{"formula": "Zr5Sn3", "sg": "P63/mcm", "experiment": "a = 8.46, c = 5.78 Å (D8_8 type, single crystal, X-ray diffraction)", "xc": "PBE", "cell length a [Å]": 8.535, "length of lattice vector c [Å]": 5.808}
{"formula": "Cu", "sg": "Fm-3m", "experiment": "a = 3.614 Å", "xc": "vdW-DF-cx", "cell length a [Å]": 3.580}
{"formula": "AlB2-type LuB2", "sg": "P6/mmm", "experiment": "a = 3.246, c = 3.704 Å (hexagonal)", "xc": "r2SCAN", "cell length a [Å]": 3.230, "length of lattice vector c [Å]": 3.691}
{"formula": "orthorhombic YF3", "sg": "Pnma", "experiment": "a = 6.367, b = 6.858, c = 4.393 Å (orthorhombic beta-YF3 type, 293 K, Pnma setting, X-ray diffraction, on the paper's own axes)", "xc": "PBE", "cell length a [Å]": 6.187, "b [Å]": 6.926, "length of lattice vector c [Å]": 4.833}
{"formula": "Ba2BiInSe5", "sg": "Cmc21", "experiment": "a = 4.328, b = 19.117, c = 13.181 Å (293 K, diffraction, on the paper's own axes)", "xc": "r2SCAN", "cell length a [Å]": 4.342, "b [Å]": 19.302, "length of lattice vector c [Å]": 13.350}
{"formula": "monoclinic CrCl3", "experiment": "a = 5.958, b = 10.333, c = 6.11 Å (powder X-ray diffraction with Si standard, on the paper's own axes)", "xc": "optB88-vdW", "cell length a [Å]": 5.990, "b [Å]": 10.368, "length of lattice vector c [Å]": 6.080, "interaxial angle β [deg]": 108.65}
{"formula": "ICl", "sg": "P21/c", "xc": "PBEsol", "cell length a [Å]": 12.394, "b [Å]": 4.331, "length of lattice vector c [Å]": 11.692, "interaxial angle β [deg]": 114.00}
{"formula": "low-BaSi2O5", "experiment": "a = 13.53, b = 7.69, c = 4.63 Å (diffraction, on the paper's own axes)", "xc": "revPBE+D3", "cell length a [Å]": 13.603, "b [Å]": 7.717, "length of lattice vector c [Å]": 4.605}
{"formula": "ZnMn2O4", "sg": "I41/amd", "experiment": "a = 8.087 Å (tetragonally distorted spinel, 298 K, face-centred pseudo-cubic cell)", "xc": "r2SCAN", "cell length a [Å]": 5.699, "length of lattice vector c [Å]": 9.264}
{"formula": "NiAs-type MnAs", "experiment": "a = 3.72, c = 5.71 Å (NiAs type (B8))", "xc": "vdW-DF3-opt2", "cell length a [Å]": 3.621, "length of lattice vector c [Å]": 5.362}
{"formula": "Gd4GaSbS9", "sg": "Aea2", "experiment": "a = 13.573, b = 13.896, c = 14.098 Å (293 K, diffraction, on the paper's own axes)", "xc": "HSE06+D3", "cell length a [Å]": 13.397, "b [Å]": 13.716, "length of lattice vector c [Å]": 13.901}
{"formula": "HoAu2", "sg": "I4/mmm", "experiment": "a = 3.677, c = 8.942 Å (diffraction)", "xc": "vdW-DF-cx", "cell length a [Å]": 3.666, "length of lattice vector c [Å]": 8.919}
{"formula": "LiCu3TiS4", "sg": "P-43m", "experiment": "a = 5.506 Å (single crystal, 293 K, single-crystal X-ray diffraction)", "xc": "MS2", "cell length a [Å]": 5.456}
{"formula": "1T-NiTe2", "sg": "P-3m1", "experiment": "a = 3.861, c = 5.297 Å (CdI2 type)", "xc": "rVV10", "cell length a [Å]": 3.935, "length of lattice vector c [Å]": 5.407}
{"formula": "cubic BaSnO3", "sg": "Pm-3m", "experiment": "a = 4.11 Å (cubic)", "xc": "HSE06+D3", "cell length a [Å]": 4.088}
{"formula": "Na2Ti2As2O", "sg": "I4/mmm", "experiment": "a = 4.079, c = 15.316 Å (anti-K2NiF4 type, 280 K, powder neutron diffraction)", "xc": "r2SCAN+rVV10", "cell length a [Å]": 4.055, "length of lattice vector c [Å]": 15.121}